| Compound | Space group | System | Functional | Result | expt. |
|---|---|---|---|---|---|
| 2H-SnS2 | P-3m1 | -0.8% biaxial strain in the (0001) plane | PBEsol+D3 | hole effective mass (harmonic mean over directions) 0.824 m_0; energy relative to the unstrained structure 1.442 meV atom⁻¹; half-trace of the in-plane stress tensor (compression negative) -1.284 GPa | - |
| Co3 Fe2 Pt2 | I4/mmm | - | MACE-MPA-0 (machine-learned potential) | bulk modulus K 195 GPa | - |
| C1 K4 O6 Zr1 | C2 | on the lattice of K4TiCO6 | PBEsol | calculated direct gap Eg,dir 3.647 eV | - |
| As2 B3 Ga1 N2 | R3m | - | GFN1-xTB (tight binding) | cell volume per atom 11.3 A^3/atom | - |
| ordered Ta0.6Nb0.4C | Cm | +1.5% uniaxial strain along [001], other dimensions held | PBEsol | density of states N(E) averaged over approximately EF ± 0.2 eV 0.826 states/eV per atom; energy relative to the unstrained structure 3.403 meV atom⁻¹; applied uniaxial stress (σ > 0 for tension) 6.335 GPa | - |
| B1 N2 Sb1 | Pmmn | - | LDA | density of states N(E) averaged over approximately EF ± 0.2 eV 0.262 states/eV per atom | - |
| Be1 S2 Zn1 | P3m1 | - | PBEsol | Debye characteristic temperature from elastic data 465.8 K | - |
| spinel CaCr2O4 | - | spins ferromagnetic | PBEsol | largest local spin magnetic moment μ_spin 2.843 Bohr magnetons | CaCr2O4 (Pnma): ordered moment = 2.88 μB (for Cr, 1.5 K, neutron powder diffraction) |